TaPt [Pmma] was studied in LDA, where its lowest ω_opt(Γ) (< 0 if imaginary) equals 70.68 cm^-1.

C2 Ge3 Sn1 [P3m1] (-1.6% equibiaxial strain in (0001)) was studied in r2SCAN+D3(BJ), where its theoretical energy band gap equals 0.0 eV.

Al1 Ta2 [P-62m] was studied in r²SCAN, where its ΔH_f equals -0.1 eV atom⁻¹. In the lab, Al1 Ta2 (P42/mnm) shows a formation enthalpy of -34.2 kJ/mol (298 K, Knudsen effusion mass spectrometry).

Within vdW-DF3-opt2, Al2 Ga1 Sb3 [Pmn2_1] is found to have a theoretical energy band gap of 0.8 eV.

Within r²SCAN, Br5 Cl1 Ga1 Lu1 Rb2 [P1] (remark: doubtful) is found to have a CBM effective mass of 0.58 m0.

ZrRuCoGa [F-43m] was studied in HSE, where its ΔH_f equals -0.6 eV atom⁻¹.

Ca1 Nb2 Pt2 [I4/mmm] was studied in PET-OMat-S (machine-learned potential), where its polycrystalline shear modulus in the Voigt-Reuss-Hill approximation equals 9.02 GPa, its E_VRH equals 26.28 GPa, its second-order elastic constant C11 equals 101.2 GPa, its second-order elastic constant C12 equals 99.82 GPa, its second-order elastic constant C13 equals 125.4 GPa and its second-order elastic constant C33 equals 180.1 GPa.

CdIrNiPb [F-43m] was studied in r2SCAN-L, where its ΔH_f equals 0.3 eV atom⁻¹.

Al1 In2 Ir3 [P4/mmm] was studied in r2SCAN+SOC, where its ΔH_f equals -0.4 eV atom⁻¹.

Within optB88-vdW, Al2 O11 Si3 Sn1 [P1] (remark: doubtful: it includes the strain energy of another functional's geometry) is found to have a ΔH_f of -2.8 eV atom⁻¹.

zircon ScVO4 was studied in r²SCAN, where its V/N equals 12 Å3/atom. As measured, ScVO4 (I41/amd) has a volume of 11.79 Å³/atom (296 K, diffraction).

monoclinic Ba2BiTaO6 was studied in GGA-PBEsol, where its static relative permittivity equals 79.

Within r²SCAN, C2 Hf3 N1 [P-3m1] (under +3.6% shear between [0001] and [1-100]) is found to have a DOS within ~0.2 eV of E_F of 0.149 states/eV per atom, an E_strained − E_unstrained of 9.968 meV/atom and a shearing stress of 7.427 GPa.

La1 Li2 Na1 P2 [P-3m1] was studied in TASK, where its theoretical minimum direct band gap equals 2.066 eV.

TiNbIn2 [P4/mmm] was studied in r2SCAN+D3(BJ), where its V/N equals 19 Å3/atom.

Within PET-OMat-S (machine-learned potential), Na2 Sb2 Th1 [P-3m1] (remark: without LO-TO splitting) is found to have a highest phonon wavenumber at q = 0 (without LO–TO splitting) of 171 cm^-1.